1. AlGaSSe2 [R3m]: rVV10 electron effective mass 0.14 m_e
2. ordered Sc0.5In0.5Zr2N3 [C2/m]: r²SCAN+SOC calculated band gap 0.00 eV
3. TaMn4Rh [F-43m]: PET-OMat-S (machine-learned potential) bulk modulus 233 GPa
4. ordered Cs0.75Rb0.25CN [Fmm2]: hybrid DFT (HSE06) (remark: doubtful: the cell may not be fully relaxed) highest zone-centre vibration of the computed cell 2172 cm⁻¹
5. WRuIr2 [I-4m2]: DFT (PBEsol) bulk modulus 368 GPa
6. MoSTe [R3m], +2% biaxial strain in the (0001) plane, other dimensions held: r²SCAN+D3(BJ) mean distance to the nearest neighbour 2.536 Å, shortest distance from Mo to its first shell of neighbours 2.444 Å, longest distance from Mo to its first shell of neighbours 2.719 Å
7. AlB5N6 [P3m1], +2.25% biaxial strain in the (0001) plane, other dimensions held: DFT (r2SCAN) energy relative to the unstrained cell 16.93 meV/atom, mean in-plane stress, positive in tension 17.96 GPa
8. SrMg3Cd2 [P6/mmm]: DFT (PBEsol) (remark: without LO-TO splitting) highest zone-center phonon 304 cm-1
9. KNS3 [R3m]: hybrid DFT (HSE06) lowest optical phonon at the zone centre (negative if imaginary) 42.82 cm⁻¹
10. HgInPTe [R3m], +3% biaxial strain in the (10-10) plane: DFT (r2SCAN) (remark: without LO-TO splitting) highest zone-center phonon 280 cm-1
11. 4H-SiC [P63mc], at 15 GPa: DFT (r2SCAN) volume 9.7 Å³/atom [experimental value: SiC (24-layer polytype, R3m) at ambient pressure: volume 10.37 Å³/atom (diffraction)]
12. Ni2AuAg [Fm-3m]: DFT (r2SCAN) lowest optical phonon at the zone centre (negative if imaginary) 133.4 cm⁻¹
13. HfNbF6 [Fm-3m]: SCAN+rVV10 (remark: doubtful: a missing or small moment may come from starting with too little spin, or none) density of states within about 0.2 eV of the Fermi level 1.306 states/eV per atom
14. ScYO4 [Cm]: DFT (PBEsol) lowest optical phonon at the zone centre (negative if imaginary) 163.8 cm⁻¹, mean electronic relative permittivity 4.587, mean lattice thermal conductivity at 300 K 11.55 W/(m K), mean lattice thermal conductivity at 300 K with a single isotope of each element 11.55 W/(m K), long-wavelength refractive index (mean over directions) 2.142
15. InGaSTe2 [Cc]: DFT (PBEsol) lowest optical phonon at the zone centre (negative if imaginary) 35.61 cm⁻¹
16. Be2Cd3STe4 [R3m]: rMS-RPBEl volume 28.7 Å³/atom
17. hexagonal tungsten silicide [P6_222], +0.5% uniaxial strain along [1-100]: MACE-MPA-0 (machine-learned potential) energy relative to the unstrained cell 0.484 meV/atom, uniaxial stress, positive in tension 2.341 GPa
18. ordered Zn2SbI0.5Br0.5 [I-4]: DFT (PBEsol) lowest optical phonon at the zone centre (negative if imaginary) 32.71 cm⁻¹
19. Mg2AlGa3O8 [R-3m], +3% shear strain between [11-20] and [1-100]: DFT (r2SCAN) energy relative to the unstrained cell 2.911 meV/atom, shear stress 3.068 GPa
20. Mg3O2Se [Immm]: DFT (PBEsol) (remark: without LO-TO splitting) highest zone-center phonon 428 cm-1
21. Cs2KRbAu2P2 [Pm]: SevenNet-l3i5 (machine-learned potential) volume 34.1 Å³/atom
22. ordered Cs0.5Na0.5LiTe [P4mm]: DFT (PBEsol) formation energy -1.00 eV/atom
23. Y2PdAl6 [P-3m1]: PET-MAD-S 1.6 (machine-learned potential) bulk modulus 79 GPa
24. BaSb2Al2O7 [R32]: DFT (r2SCAN) volume 17.2 Å³/atom